According to DFT-r2SCAN, Ni4SiGe3 [Pm] (-2% [010] uniaxial strain) has a calculated electronic band gap of 0.00 eV.
According to SevenNet-0 (machine-learned potential), cubic barium metaplumbate has a Hill-averaged shear modulus GH of 61.45 GPa, a Hill-averaged Young's modulus of 152.3 GPa, a stiffness matrix element C11 of 204.0 GPa, a stiffness matrix element C12 of 44.27 GPa and a stiffness matrix element C44 of 51.50 GPa.
At the DFT (LDA) level, Ge4SSe3 [P-1] shows a calculated electronic band gap of 0.84 eV. Experimentally, GeS0.25Se0.75 (alloy, Pnma) has a band gap of 1.27 eV (nanostructure, diffuse reflectance).
According to DFT-PBEsol, HfSi5N8 [I-4] (lattice fixed to that of HfGe5N8) has an average electron effective mass of 0.32 m₀.
According to PBE+U, CsNi2O3 [C2/m] has a volume per atom of 17.7 Å³/atom.
At the DFT-PBEsol level, As2FeAlO6 [R3m] shows a largest atomic spin magnetic moment of 3.974 Bohr magnetons.
At the DFT-HSE06 level, a two-dimensional crystal of CdCl2 (cadmium chloride) (biaxial strain ε∥ = +1.6%) shows an electron affinity χ of 3.70 eV.
At the PET-OMat-S (machine-learned potential) level, calcite-type zinc carbonate ((10-10) in-plane biaxial strain of -3%) shows a strain energy of 11.71 meV/atom and an average in-plane stress (σxx + σyy)/2 (tensile > 0) of -6.472 GPa.
At the DFT-PBEsol level, σ-nickel pyrophosphate [P21/c] ((001) in-plane biaxial strain of +2%) (remark: not the ground state) shows a volume per atom of 10.4 Å³/atom. In the lab, unstrained Ni2P2O7 (P21/c) shows a volume of 10.68 Å³/atom (diffraction).
According to DFT-PBE, Bi2FeAlO6 [R-3] ((0001) in-plane biaxial strain of +2%) has a volume per atom of 12.3 Å³/atom.
According to rev-vdW-DF2, Pt2SSeTe2 [Pm] (+1% biaxial strain in the (001) plane) has a volume per atom of 22.2 Å³/atom.
According to DFT-PBEsol, Nb2O5 (niobium pentoxide) [Pmmn] (-1% [001] uniaxial strain) has a maximum distance from Nb to its first-shell neighbors of 2.196 Å and a mean transverse strain ε_trans of 0.161 %.
According to MACE-MPA-0 (machine-learned potential), PtNi3Ge2Si2 [Amm2] has a volume per atom of 13.2 Å³/atom.
According to DFT-HSE06, Sc2MnS4 [Fd-3m] has a largest atomic spin magnetic moment of 4.460 Bohr magnetons. Experiment gives it an ordered moment of 5.27 μB (cubic spinel, single crystal, for Mn, 1.38 K, single-crystal neutron diffraction refinement).
According to DFT-PBEsol, MnFePtNi5 [Immm] has a volume per atom of 11.4 Å³/atom.
At the DFT (LDA) level, wurtzite cadmium selenide shows an orientationally averaged effective hole mass (harmonic average) of 0.130 m₀. Experiment gives it a hole mass of 0.6 m_e (density-of-states).
At the DFT-PBEsol level, yellow-phase cesium lead iodide shows a volume per atom of 43.8 Å³/atom. In experiments on it, the volume is 44.51 Å³/atom (295 K, diffraction).
According to optB88-vdW, SnGe3O8 [P2] (under uniaxial strain of +2% in the [001] direction, other dimensions fixed) (remark: doubtful) has an orientationally averaged effective hole mass (harmonic average) of 0.543 m₀.
According to DFT-PBE, Hf2ZrCN2 [C2] (+1.2% biaxial strain in the (001) plane) has a volume per atom of 12.3 Å³/atom.
At the DFT (LDA) level, PtNiTe2 [R3m] shows a ΔHf of -0.25 eV per atom.
At the DFT (LDA) level, Al6P5As [P3m1] ((0001) in-plane biaxial strain of -1%) shows a strain energy of 2.475 meV/atom and an average in-plane stress (σxx + σyy)/2 (tensile > 0) of -1.970 GPa.
According to PW91, NiHf2 [Fm-3m] has a DOS within ~0.2 eV of EF of 1.473 states/eV per atom and an average vF of 2.925 10⁵ m/s.
At the PET-OMAD-S+D3(BJ) (machine-learned potential) level, HgZnSeTe [P3m1] shows a min. optical phonon freq. at Γ (imag. as negative) of 14.27 cm-1.
At the DFT-PBE level, PtV2P2Br2 [C2/m] (-1% [100] uniaxial strain) shows an a of 12.57 Å, a lattice parameter b of 3.489 Å, a length of lattice vector c of 6.252 Å, a ρ of 6.480 g/cm3, an average distance from each atom to its closest neighbor of 2.408 Å and a minimum first-shell distance around V of 2.297 Å.
According to DFT-PBE, KBiHf2O6 [Fm-3m] has a calculated electronic band gap of 0.89 eV.
According to DFT-PBEsol, GaY2N3 [P3m1] has an average electron effective mass of 0.22 m₀.
According to DFT-PBEsol, Ba2ZrRuO6 [Fm-3m] (lattice fixed to that of Ba2TiRuO6) has a net magnetization of 0.20 μB/atom.
According to DFT-PBEsol, MgCdSSe [R3m] has a volume per atom of 25.4 Å³/atom.
According to GW (G0W0@PBE), w-boron nitride has a calculated minimum direct band gap of 10.24 eV. In experiments on BN (hexagonal (layered), P63/mmc), the smallest direct gap is 6.42 eV (film, 300 K, photocurrent excitation spectroscopy).
According to PET-OMat-S (machine-learned potential), Si2GeO6 [C222] (+2% uniaxial strain along [100], other dimensions held) has a strain energy of 3.544 meV/atom and a uniaxial normal stress (compression negative) of 3.752 GPa.
At the DFT (LDA) level, Ta3Nb4N7 [C2/m] (at 1.5 gigapascals) shows a volume per atom of 10.3 Å³/atom.
According to DFT (LDA), MnNiP [P-62m] has a net magnetization of 0.71 μB/atom.